{"compound": "Li2MgSiTe4", "space_group": "I-42m, no. 121", "system": "-1% axial strain in the [100] direction", "method": "LDA", "atomic volume [Å³/atom]": 28.6}
{"compound": "ZrMgTeO6", "space_group": "P312, no. 149", "system": "+3% biaxial strain parallel to (11-20)", "method": "HSE06", "atomic volume [Å³/atom]": 12.5}
{"compound": "Al2MgTe4", "space_group": "P-42m, no. 111", "method": "PBEsol", "atomic volume [Å³/atom]": 31.6}
{"compound": "fluorite-type nickel disilicide", "system": "+2% axial strain in the [110] direction", "method": "optB88-vdW", "atomic volume [Å³/atom]": 13.7, "observed": "unstrained NiSi2 (Fm-3m): volume = 13.17 Å³/atom (diffraction)"}
{"compound": "Sn3Pb7", "space_group": "C2/m, no. 12", "system": "+2% biaxial strain parallel to (001)", "method": "LDA", "atomic volume [Å³/atom]": 28.9}
{"compound": "LaB2C2", "space_group": "I4/mcm, no. 140", "method": "r2SCAN", "atomic volume [Å³/atom]": 11.6, "observed": "LaB2C2 (P4/mbm): volume = 11.55 Å³/atom (diffraction)"}
{"compound": "Ta2W2Ag", "space_group": "I4/mmm", "method": "r2SCAN", "atomic volume [Å³/atom]": 17.1}
{"compound": "In2Al3Sb5", "space_group": "R3m", "method": "PET-OMat-S (machine-learned potential)", "atomic volume [Å³/atom]": 32.6}
{"compound": "InZn2AgO4", "space_group": "I-42m, no. 121", "system": "-1% axial strain in the [110] direction", "method": "HSE06", "atomic volume [Å³/atom]": 13.9}
{"compound": "Mg3Sb2O8", "space_group": "R-3m, no. 166", "method": "r2SCAN", "atomic volume [Å³/atom]": 11.9}
{"compound": "W2HfTa3", "space_group": "P4/mmm, no. 123", "method": "PBEsol", "atomic volume [Å³/atom]": 17.5}
{"compound": "CsGeO6I", "space_group": "P312", "method": "PBEsol", "atomic volume [Å³/atom]": 16.8}
{"compound": "NiCoZr2", "space_group": "P21/m, no. 11", "method": "HISS", "atomic volume [Å³/atom]": 16.0}
{"compound": "Al3NiPtRh", "space_group": "P3m1, no. 156", "system": "-1.5% biaxial strain parallel to (0001)", "method": "PBEsol", "atomic volume [Å³/atom]": 12.9}
{"compound": "LiPdZr", "space_group": "Fmm2, no. 42", "method": "r2SCAN", "atomic volume [Å³/atom]": 17.2}
{"compound": "Ni3IrLu2", "space_group": "R-3m, no. 166", "method": "vdW-DF-cx", "atomic volume [Å³/atom]": 15.0}
{"compound": "L21 AlRu2Nb", "system": "-1.6% axial strain in the [001] direction", "method": "HSE06", "atomic volume [Å³/atom]": 14.2, "observed": "unstrained AlRu2Nb (Fm-3m): volume = 14.43 Å³/atom (diffraction)"}
{"compound": "Ir2SrBaGe6", "space_group": "Amm2, no. 38", "method": "PBEsol", "atomic volume [Å³/atom]": 20.3}
{"compound": "AlCo3", "space_group": "Fm-3m, no. 225", "method": "TM", "atomic volume [Å³/atom]": 11.1}
{"compound": "CrGe2", "space_group": "Fmmm, no. 69", "method": "PET-OMat-S (machine-learned potential)", "atomic volume [Å³/atom]": 14.1}
{"compound": "thallium hexachloroplatinate", "space_group": "Fm-3m, no. 225", "method": "r2SCAN+SOC", "atomic volume [Å³/atom]": 26.4, "observed": "volume = 25.79 Å³/atom (diffraction)"}
{"compound": "Pt3S2Se4", "space_group": "P-3m1, no. 164", "method": "rev-vdW-DF2", "atomic volume [Å³/atom]": 20.2}
{"compound": "TiRb2F4Cl2", "space_group": "C2/m, no. 12", "method": "PBEsol", "atomic volume [Å³/atom]": 21.1}
{"compound": "wurtzite BeSe", "space_group": "P63mc", "method": "PBEsol", "atomic volume [Å³/atom]": 16.9}
{"compound": "SiGe3O8", "space_group": "C2, no. 5", "method": "PET-OMAD-S (machine-learned potential)", "atomic volume [Å³/atom]": 14.7}
{"compound": "Pb2HfTiO6", "space_group": "Cm", "method": "SCAN+rVV10", "atomic volume [Å³/atom]": 13.9}
{"compound": "Zn3SrBa2O6", "space_group": "C2, no. 5", "method": "HISS", "atomic volume [Å³/atom]": 16.0}
{"compound": "Mn2La2O3Te2", "space_group": "I4/mmm, no. 139", "method": "Hartree-Fock", "atomic volume [Å³/atom]": 22.5}
{"compound": "AgSrO2", "space_group": "P4/mmm, no. 123", "method": "LDA", "atomic volume [Å³/atom]": 14.0}
{"compound": "GaCu3", "space_group": "Pm-3m", "method": "LDA", "atomic volume [Å³/atom]": 11.6}
{"compound": "InZnSr", "space_group": "C2/m, no. 12", "method": "PET-OMAD-S (machine-learned potential)", "atomic volume [Å³/atom]": 25.6}
{"compound": "SnHg2SiAs4", "space_group": "I-42m, no. 121", "method": "r2SCAN", "atomic volume [Å³/atom]": 26.3}